| Compound | Symmetry | System | Theory | Remark | Average electron effective mass [m_0] | experiment |
|---|---|---|---|---|---|---|
| Ta2O5 | Pmmn | +1.5% uniaxial strain along [001] | GLLB-SC | - | 0.61 | - |
| 24R-SiC | R3m, no. 160 | at 4 GPa | DFT (r2SCAN) | - | 0.46 | SiC (α, P63mc) at ambient pressure: electron mass = 0.6 m_e (averaged effective mass) |
| alpha-Mg2SiO4 | - | - | DFT-PBEsol | - | 0.41 | - |
| CrO3 | Ama2 | -0.8% biaxial strain in the (010) plane | PBE+D3(BJ) | doubtful | 5.71 | - |
| cubic TiO2 | Fm-3m, no. 225 | on the lattice of ZrO2 | DFT (LDA) | - | 0.81 | unstrained TiO2 (anatase, I41/amd): electron mass = 1 m_e (approximate) |
| orthorhombic Rb2S3 | Cmc21, no. 36 | on the lattice of K2S3 | DFT (r2SCAN) | - | 0.57 | - |
| trigonal GeCSi2O8 | P3, no. 143 | at 15 GPa | DFT (r2SCAN) | - | 0.70 | - |
| monoclinic ZrO2 | - | - | DFT-PBE | - | 1.41 | - |
| trigonal Zn2Mg2S3Se | P3m1, no. 156 | +2.4% biaxial strain in the (10-10) plane, other dimensions held | DFT-PBEsol | - | 0.18 | - |
| Mg2Cd2ZnHgTe6 | C2 | +0.5% biaxial strain in the (100) plane | PBE+D3(BJ) | - | 0.07 | - |
| trigonal Ti2Si3C5 | P3m1, no. 156 | at 2 GPa | DFT-PBE | - | 0.70 | - |
| monoclinic Li2N2S3O3 | C2, no. 5 | +2% uniaxial strain along [100], other dimensions held | PBE+D3 | - | 1.32 | - |
| Mo2S3Se | - | 2D sheet, +0.5% biaxial strain in its plane | DFT-PBE | - | 0.48 | - |
| hexagonal GaInZn2O5 | P63/mmc, no. 194 | +4.5% biaxial strain in the (0001) plane | DFT-PBE | - | 0.17 | unstrained GaInZn2O5 (P63/mmc): electron mass = 0.2 m_e (Seebeck coefficient against carrier density) |
| SrPbSn2O6 | Pmm2 | - | DFT-PBE | - | 0.23 | - |
| trigonal Cu2AuI3 | P3m1, no. 156 | -1.2% uniaxial strain along [11-20] | DFT-PBEsol | - | 0.10 | - |